Calculated properties

formula; symmetry; system; method; remark; calculated band gap E_g [eV]; experiment
Hf3Zr; Cmmm; -; BLYP; -; 0.00; -
ordered Ba₀.₅Sr₀.₅; Cmmm; -; HSE06; -; 0.00; -
FePSe; Pmn2₁; -; HISS; doubtful: it relaxed to a cell whose proportions differ from the given one's by over 8%; 0.23; -
Ba2InO3Br; P4/nmm; +1% biaxial strain in the (001) plane; SOGGA11-X; -; 5.20; -
YScAs2O8; I-4m2; -; HISS; -; 7.34; -
InAlN2; R3m; +1.5% biaxial strain in the (10-10) plane; GW (G0W0@PBE); -; 1.50; Al0.5In0.5N (alloy, wurtzite, P63mc): optical gap 2.56 eV (film, sputtered on sapphire, degenerate n-type 10^20-10^21 cm-3, Burstein-Moss shifted)
SiP (silicon phosphide); P3̄m1; biaxially strained by +0.5% in the (0001) plane; HSE06+D3(BJ); -; 1.00; unstrained SiP (Cmc21): band gap 1.71 eV
Ca2TaN3; C2/c; -; evGW@r²SCAN; -; 2.82; -
CaLaSi2; Amm2; -; TM; -; 0.00; -
Ti₂CGe; R3m; -; HSE06; -; 0.00; Ti2CGe (MAX phase): band gap 0 eV (metallic, no gap)
CaMn₂Si₂N; I4/mmm; -; PBEsol; not the ground state; 0.00; -
Mg5Se2Te3; R3m; -; LAK; -; 2.66; -